Task: estimate the LDA+SOC result for L12 PdAu3 in Pm-3m, No. 221 (remark: doubtful: it includes the strain energy of another functional's geometry).
Answer: energy of formation -0.05 eV per atom
Measurements on PdAu3 (alloy, Fm-3m) find a formation enthalpy of -32 kJ/mol (298 K, direct reaction calorimetry).

Q: What does HSEsol give for Ge2C3 in R3m, No. 160?
A: The volume is 10.5 Å³ per atom.

Task: estimate the r²SCAN result for LiCdInSe3 in Cm, No. 8 ((001) in-plane biaxial strain of +2.4%, no out-of-plane cell relaxation).
Answer: lowest optical phonon at the zone centre (negative if imaginary) 50.18 cm⁻¹, mean electronic relative permittivity 5.714 and long-wavelength refractive index (mean over directions) 2.390

Q: What does GGA-PBEsol give for Ag3NbS4 in I-43m (remark: doubtful: the cell is unstable against strain in DFT)?
A: The elastic constant C11 is 54.28 GPa, the elastic constant C12 is 68.15 GPa, the elastic constant C44 is 10.21 GPa, the shear modulus (Hill average) is 7.08 GPa, the Young's modulus (Hill average) is 20.54 GPa and the Poisson's ratio (Hill average) is 0.451.

Q: What does PET-OMat-S (machine-learned potential) give for PrAuSi in P63mc, No. 186 (remark: doubtful)?
A: The volume is 22.8 Å³ per atom.

Q: What does MACE-MPA-0 (machine-learned potential) give for InSbTe2 in P4/mmm, No. 123?
A: The volume is 32.0 Å³ per atom.

Q: What does GGA-PBEsol give for HgZn5Te6 in P3m1, No. 156?
A: The hole mass (harmonic mean over directions) is 0.185 m_e, the shear modulus (Hill average) is 21.55 GPa, the Young's modulus (Hill average) is 56.29 GPa, the elastic constant C11 is 78.04 GPa and the elastic constant C12 is 35.84 GPa.

Task: estimate the r²SCAN result for CdBe5S5Se in P3m1, No. 156 (remark: without LO-TO splitting).
Answer: top optical phonon 647 cm⁻¹

Task: estimate the PET-OMat-S (machine-learned potential) result for K2Li2SeTe in P4mm (-1.2% uniaxial strain along [110]).
Answer: energy relative to the unstrained cell 0.492 meV/atom and uniaxial stress, positive in tension -0.472 GPa

Task: estimate the SevenNet-l3i5 (machine-learned potential) result for TiNb2Rh3 in P4/mmm, No. 123.
Answer: elastic constant C44 58.27 GPa, Poisson's ratio (Hill average) 0.418, longitudinal speed of sound in a polycrystal 5.350 km/s, transverse speed of sound in a polycrystal 2.006 km/s and elastic Debye temperature 270.7 K

Task: estimate the PBEsol+DMFT result for Ti2SiGe in P2/m, No. 10.
Answer: largest lasting moment of a d shell in the paramagnet 0.090 μB, largest instantaneous moment of a d shell 1.613 μB and mass enhancement of the quasiparticles 1.149

Task: estimate the vdW-DF2 result for Nb3MoCN2 in Immm, No. 71.
Answer: energy of formation -0.69 eV per atom